First-principles data

[optB88-vdW on rev-vdW-DF2 geometries] adsorbate-free anatase TiO₂(101), ordered monolayer of the phosphonic acid C8H19O3P (R-PO(OH)2 → RPO3H* + H*, R = octyl, H* on a surface anion), 5.17 molecules per square nanometre, with 2 in the computational cell (remark: this kind of calculation missed its lab check; such changes were mostly too negative; protons moved, so the layer isn't quite the equation's product): coating-induced vacuum level shift without band bending = -1.45 eV
[ωB97M-V/SMD//B3LYP-D4] HF attack on SiH₂(OSiH₃)–OSiH₃ (molecular model of hydridosilsesquioxane) in water with cleavage of the Si–O bond, 3 additional explicit water molecules, 1 M etchant, associative mechanism (remark: this method missed its lab check; the change with temperature is unreliable): ΔG‡ at 80 °C (maximum rise in G from the reactants or any prior minimum) = 61.7 kJ/mol, log10 of the pseudo-first-order Eyring rate constant per bond in s⁻¹ at 80 °C and 1 mol/L etchant = 3.7
[RPBE//rev-vdW-DF2] TiCl₂* dissociation into TiCl* and Cl* on the Si-terminated C49-TiSi₂(021) surface (a < c < b) (remark: this method puts whole depositions too far uphill): ΔE_rxn (species adsorbed separately) = -0.35 eV
[DFT (PBEsol)] GaN (wurtzite), Sr content 25% and Ge content 25% of cation sites, cell and ions relaxed to zero stress, single Ga₂₄Sr₁₂Ge₁₂N₄₈ SQS cell (remark: not checked against measurements): cell length a = 3.390 angstrom, c-axis lattice parameter = 5.356 angstrom
[RPBE//rev-vdW-DF2] orthorhombic iridium monosilicide (IrSi) (space group #62), (102) facet, outer planes as cut: Ir/Ir/Si/Ir at depths of 0.0/0.5/1.1/1.4 Å, axes: 5.6 × 3.3 × 6.3 Å (remark: not checked against measurements): WF = 4.51 eV [experiment: IrSi (Pnma): work function = 5.08 eV (photoemission in UHV)]
[HSE06 hybrid DFT] diamond cubic elemental silicon (space group #227), substitutional molybdenum dopant (remark: a charge may not be stable): most positive thermodynamically stable charge state = 0.00 e, lower limit of the stable charge states = -1 e
[HSE06 on r²SCAN geometries] amorphous In-Ga-Zn oxide (In:Ga:Zn = 4:1:1), In atom (bonded to 6 O; 2.53 Å from the defect) at interstitial H (charge +1; as a hydroxyl; nearest metals Ga at 2.5 Å, In at 2.5 Å, In at 2.5 Å, Zn at 2.7 Å and In at 3.3 Å) (remark: such values missed their lab check, which had only other elements; a learned potential made the glass): nuclear quadrupole interaction constant C_Q(¹¹⁵In) = 222 MHz
[B3LYP-D4/C-PCM with no outer waters] [Ag(C₃H₄N₂)(OH)] in water, linear, singlet, ligand bound by 1 ring N, protonated at ring N; ligand, in any protonation state: imidazole: bond length r(N-H) at the H bearing the most positive charge = 1.019 angstrom, vibrational zero-point energy = 222.5 kJ/mol, coordination number of silver = 2